First-principles data

According to PBE, Au4Zn (space group R-3m) (biaxial ε∥ = +1.2%, (0001) plane) has a unit cell dimension a of 2.964 Å, a unit-cell parameter c of 34.52 Å, a density ρ of 16.18 g/cc, an average nearest-neighbor distance ⟨dNN⟩ of 2.814 Å, a minimum distance from Zn to its nearest neighbors of 2.722 Å and a distance from zinc to the furthest atom in its first coordination sphere of 2.964 Å. At the LDA level, B3 silver bromide (biaxial ε∥ = +1%, (001) plane) shows an orientationally averaged effective hole mass (harmonic average) of 0.498 m₀. In experiments on unstrained AgBr (Fm-3m), the hole mass is 0.79 m_e (single crystal, polaron mass; one of two values from band anisotropy, cyclotron resonance). According to PBEsol, a two-dimensional (2D) nanosheet of Sn2S3Se (+3% equibiaxial in-plane strain) has an average nearest-neighbor distance ⟨dNN⟩ of 2.620 Å, an out-of-plane distance between the outermost atoms of 3.016 Å, a minimum distance from Se to its nearest neighbors of 2.710 Å and a distance from selenium to the furthest atom in its first coordination sphere of 2.716 Å. According to MACE-MPA-0 (machine-learned potential), stishovite (SiO2) (space group P42/mnm) has a C44 of 226.6 GPa, a Poisson's ratio νH in the Hill approximation of 0.210, a vL (polycrystal) of 11.60 km s⁻¹, a speed of sound (shear waves, polycrystal) of 7.029 km s⁻¹ and a Debye characteristic temperature from elastic data of 1150 K. In experiments on it, the C44 is 252 GPa (stishovite (rutile structure), 298 K), the Poisson's ratio is 0.217 (single crystal, Hill average of measured single-crystal constants), the longitudinal speed of sound is 11.771 km/s (stishovite, single crystal, 298 K, Hill average from single-crystal constants, Brillouin scattering), the transverse speed of sound is 7.174 km/s (polycrystal, ultrasonic) and the Debye temperature is 1183 K (single crystal, from elastic constants, mean sound speed from measured single-crystal elastic constants). At the PBE level, Li2TaNbS6 (space group R-3) shows a volume of 19.2 A^3/atom. According to PBEsol, Au2In6Sn (space group P-3m1) (33% unlike-species pairs, P3m1 ordering) has a theoretical Eg of 0.00 eV. According to LDA, Ge5SiN8 (space group R-3m) has a theoretical Eg of 1.95 eV. According to PBEsol, FeCo3PtNi3 (space group P-4m2) (+0.8% uniaxial strain along [001]) has a volume of 11.2 A^3/atom. According to MACE-MPA-0+D3(BJ) (machine-learned potential), Ba5In4S7Te4 (space group Imm2) (biaxial ε∥ = -1%, (001) plane) has a strain-induced change in total energy of 1.372 meV/atom and an avg. in-plane stress (+ = tension) of -0.707 GPa. According to LDA, BN (space group P63/mmc) (started as NiAs type) has an energy per atom referenced to the P63/mmc structure of 1683 meV/atom. According to PBE, Al4P2AsBi (space group Pmm2) (at 1.5 GPa) has a volume of 23.6 A^3/atom. At the PBEsol level, a two-dimensional (2D) nanosheet of SnGeS4 shows a theoretical Eg of 0.93 eV.